When ScPb2TaO6 [Pmm2] is calculated with GGA-PBEsol, the unit cell dimension a is 4.012 angstrom, the unit-cell edge length b is 8.116 angstrom, the cell parameter along the c axis is 4.168 angstrom, the density ρ is 9.009 g/cm3, the mean NN distance is 2.049 angstrom and the minimum distance from Sc to its nearest neighbors is 1.989 angstrom.
When thortveitite-type In2Ge2O7 is calculated with r²SCAN, the calculated band gap is 2.4 eV. Experiment gives In2Ge2O7 (C2/m) a band gap of 4.43 eV.
When PdNi3Si4 [Pm] is calculated with GGA-PBEsol (remark: doubtful: it includes the strain energy of another functional's geometry), the E_form is -0.6 eV per atom.
We ran GGA-PBE on Pr2Fe2Pt6P [Amm2] and found that its E_form is -0.8 eV per atom.
When 2H delafossite AgAlO2 (ε_biax = +3% in the (0001) plane) is calculated with WC, the strain energy is 20.75 meV per atom and the mean in-plane stress σ_∥ (positive = tensile) is 9.380 GPa.
When SiO2 [Pna21] (-0.8% uniaxial strain along [001]) is calculated with GGA-PBEsol (remark: without LO-TO splitting), the ω_max(Γ) is 1173 cm-1. Measurements on unstrained SiO2 (rutile (stishovite), P42/mnm) find a highest zone-centre phonon of 967 cm⁻¹ (Raman scattering).
When HgZn3S4 [P3m1] is calculated with GGA-PBE, the G_Hill is 26.31 GPa, the polycrystalline Young's modulus (Hill) is 69.26 GPa, the elastic stiffness c11 is 95.53 GPa, the elastic stiffness c12 is 46.16 GPa and the elastic stiffness c13 is 39.47 GPa.
We ran PBE+D3(BJ) on mitrofanovite Pt3Te4 [R-3m] (+3% biaxial strain in the (0001) plane) and found that its ε_zz (z normal to the (0001) plane) is -3.312 %.
We ran LDA on Ag3In [P-3m1] ((0001) biaxial strain, ε_∥ = +2.4%, ε_⊥ = 0) and found that its mean density of states in a window of roughly ±0.2 eV centred on E_F is 0.288 states/eV per atom, its strain energy is 15.04 meV per atom and its mean in-plane stress σ_∥ (positive = tensile) is 5.133 GPa.
When RuCo4Si10 [C2/m] (at a pressure of 2 GPa) is calculated with WC, the V/N is 13 Å3/atom.
We ran MACE-MPA-0 (machine-learned potential) on SiSn [Fm-3m] (ε_biax = +0.75% in the (001) plane) and found that its lowest zone-centre optic mode frequency (negative when imaginary) is 159.4 cm-1.
We ran vdW-DF-cx on TlLiOS [P4/nmm] (on the lattice of LaLiOS) (remark: doubtful) and found that its mean density of states in a window of roughly ±0.2 eV centred on E_F is 0.158 states/eV per atom.
When LaPd2Al3 [P6/mmm] is calculated with GGA-PBE, the mean density of states in a window of roughly ±0.2 eV centred on E_F is 0.465 states/eV per atom.
We ran PET-OMAD-S (machine-learned potential) on Bi5Sb3S12 [Pm] and found that its lowest zone-centre optic mode frequency (negative when imaginary) is 23.09 cm-1.
When Fe3RhN [Pm-3m] is calculated with LDA, the E_form is -0.2 eV per atom.
When HfSnO4 [R-3m] (at 20 GPa) is calculated with GGA-PBEsol, the volume change is -6.939 %.
We ran GGA-PBE on Cs2O6IBr [Cm] ((001) biaxial strain, ε_∥ = -3%, ε_⊥ = 0) and found that its calculated direct gap E_g,dir is 2.825 eV.
We ran r²SCAN on InS [Pnnm] (P21/c starting geometry) and found that its V/N is 25 Å3/atom. In the lab, it shows a volume of 23.29 Å³/atom (diffraction).
We ran GGA-PBEsol on B20 NiSi [P213] and found that its density ρ is 6.468 g/cm3, its mean NN distance is 2.341 angstrom, its unit cell dimension a is 4.467 angstrom and its mean distance between the nickel site and the 13 closest atoms is 2.559 angstrom. In the lab, NiSi (B31 (MnP type), Pnma) shows a density of 5.86 g/cm³.
When a two-dimensional (2D) nanosheet of Pb2SSe (+1% equibiaxial in-plane strain) is calculated with GGA-PBEsol, the electron affinity (EA) is 3.1 eV.
When MnPbBi [Fddd] is calculated with GGA-PBE, the E_form is 0.2 eV per atom.
When TiSiO4 [Cmmm] (on the lattice of SnSiO4) is calculated with GW (G0W0 from PBE), the calculated band gap is 2.6 eV.
When RhIrO4 [Cmmm] (ε_biax = +2% in the (100) plane) is calculated with GGA-PBE, the mean density of states in a window of roughly ±0.2 eV centred on E_F is 0.558 states/eV per atom, the strain energy is 14.95 meV per atom and the mean in-plane stress σ_∥ (positive = tensile) is 10.83 GPa.
We ran r²SCAN on Ba2ZrTiO6 [P4/mmm] (at a pressure of 4 GPa) (remark: doubtful) and found that its CBM effective mass is 0.72 m0.
When Cd2ZnS2Se [P3m1] is calculated with LDA, the calculated band gap is 0.5 eV.
When TiCoBi [F-43m] is calculated with mBJ, the CBM effective mass is 1.89 m0.
When RbAgI2 [P-3m1] (using the RbAgBr2 cell parameters) is calculated with GGA-PBE, the harmonic average of the effective mass of holes over crystal directions is 0.739 m0.
When H2ZnSO5 [P-1] (ε_biax = -1.2% in the (100) plane) is calculated with PBEsol+D3(BJ), the strain energy is 1.358 meV per atom and the mean in-plane stress σ_∥ (positive = tensile) is -2.013 GPa.
We ran GGA-PBEsol on Ru5Cu2Al7 [P4/mmm] (ε_biax = +2.4% in the (001) plane) (remark: doubtful: the average over energy may be far from the value at the Fermi level itself, and can even change the other way) and found that its mean density of states in a window of roughly ±0.4 eV centred on E_F is 0.483 states/eV per atom.
We ran HSE06@PBE on Sn2F3I [Cmcm] (+1% uniaxial strain along [100]) and found that its calculated direct gap E_g,dir is 3.231 eV.
We ran SevenNet-0 (machine-learned potential) on Mg2Cu3O5 [I-4m2] and found that its bulk modulus B is 105 GPa.
When Na3BiO4 [Cmmm] (ε_biax = -0.8% in the (001) plane) is calculated with GGA-PBEsol (remark: without LO-TO splitting), the ω_max(Γ) is 558 cm-1.